Computed values

At the DFT-PBEsol level, σ-nickel pyrophosphate (remark: not the ground state) shows a volume of 10.2 Å³/atom. When it is measured, the volume is 10.71 Å³/atom (diffraction).
According to revPBE, AgCa$_2$Co [P4/mmm, No. 123] ((001) biaxial strain, ε = +1%) has a net moment of 0.23 μB/atom.
According to DFT-PBE, hexagonal gallium phosphide ((0001) biaxial strain, ε = +0.75%) (remark: without LO-TO splitting) has a top optical phonon of 352 cm-1. In the lab, unstrained GaP (F-43m) shows a highest zone-centre phonon of 364.2 cm⁻¹ (far-infrared ellipsometry).
According to DFT-PBE, BiHfKO$_6$Sr [F$\bar{4}$3m, No. 216] ((111) biaxial strain, ε = +0.75%) (remark: doubtful) has a mean electron mass of 0.35 m_e.
At the DFT (LDA) level, Co$_3$MoRh$_3$Ti [P4mm, No. 99] shows a density of states within about 0.2 eV of the Fermi level of 0.823 states/eV per atom.
According to DFT-PBE, Br$_4$CuLiRb [I$\bar{4}$m2, No. 119] has a calculated band gap of 0.00 eV.
At the DFT-PBEsol level, Co$_2$Ge$_8$Ni$_3$Pd$_3$ [Pm, No. 6] (+1.6% equibiaxial strain in (100), other strain components zero) shows a calculated band gap of 0.00 eV.
According to vdW-DF-cx, KS$_3$Ta [R3c, No. 161] has a volume of 22.5 Å³/atom.
At the SevenNet-0 (machine-learned potential) level, Sc2InYN4 [P4/mmm] shows a bulk modulus of 180 GPa.
According to DFT-PBEsol, HfZr3N4 [C2/m] has a shortest distance from Hf to its first shell of neighbours of 2.233 Å and a longest distance from Hf to its first shell of neighbours of 2.268 Å.
According to PET-MAD-S 1.6 (machine-learned potential), InAl2AsSb2 [I-4m2] has a bulk modulus of 53 GPa.
At the DFT-PBEsol level, ordered Ge$_{0.75}$Sn$_{0.25}$ [Cmmm, No. 65] shows a density of 6.611 g/cm³, a mean distance to the nearest neighbour of 2.669 Å, a lattice constant a of 5.521 Å, a lattice constant b of 8.109 Å, a lattice constant c of 3.777 Å and a mean distance from the Ge site to its 7 nearest neighbours of 2.883 Å.
According to SevenNet-0 (machine-learned potential), TiZr2O6 [I4/mmm] has a volume of 10.7 Å³/atom.
At the revTPSS level, hafnium trichloride [P6$_3$/mcm, No. 193] shows a calculated band gap of 0.00 eV.
According to DFT-PBE, CO$_2$Ti$_2$ [I$\bar{4}$m2, No. 119] (at 8 GPa) (remark: without LO-TO splitting) has a top optical phonon of 729 cm-1.
At the DFT-PBEsol level, HfO$_8$TiZr$_2$ [P$\bar{4}$2m, No. 111] (-3% [001] uniaxial strain) shows a lattice constant a of 5.089 Å, a lattice constant c of 4.876 Å, a density of 7.060 g/cm³, a mean distance to the nearest neighbour of 1.966 Å, a shortest distance from Hf to its first shell of neighbours of 2.026 Å and a longest distance from Hf to its first shell of neighbours of 2.361 Å.
At the DFT-PBEsol level, Ag$_2$Ga [P$\bar{6}$2m, No. 189] ((0001) biaxial strain, ε = +1%) (remark: doubtful) shows a density of states within about 0.2 eV of the Fermi level of 0.301 states/eV per atom.
At the DFT-PBE level, SnGe [I-4m2] (+0.5% biaxial strain in the (110) plane) shows a calculated band gap of 0.00 eV.
At the DFT-PBEsol level, InN$_2$Y [P4/mmm, No. 123] (remark: doubtful) shows a density of states within about 0.2 eV of the Fermi level of 0.036 states/eV per atom.
At the DFT-r2SCAN level, Hf$_2$O$_8$SiZr [Pm, No. 6] (at the lattice parameters of Hf$_2$ZrTiO$_8$) shows a calculated smallest direct gap of 4.582 eV.
At the DFT-PBE level, BaO$_6$PbS [F$\bar{4}$3m, No. 216] shows a lattice constant a of 8.290 Å, a density of 5.510 g/cm³ and a mean distance to the nearest neighbour of 1.896 Å.
At the DFT-PBEsol level, Al$_6$Ir$_2$Pt [Pmmm, No. 47] ((001) biaxial strain, ε = -0.5%) shows a longest distance from Pt to its first shell of neighbours of 2.791 Å and a strain normal to the (001) plane of 0.241 %.
According to DFT-PBE, PbTi2SnO6 [P4/mmm] has a hole mass (harmonic mean over directions) of 0.414 m_e.
According to MACE-MPA-0 (machine-learned potential), AgInW2O8 [P2/c] (-2.4% biaxial strain in the (001) plane) has an energy relative to the unstrained cell of 6.706 meV/atom and a mean in-plane stress, positive in tension of -3.521 GPa.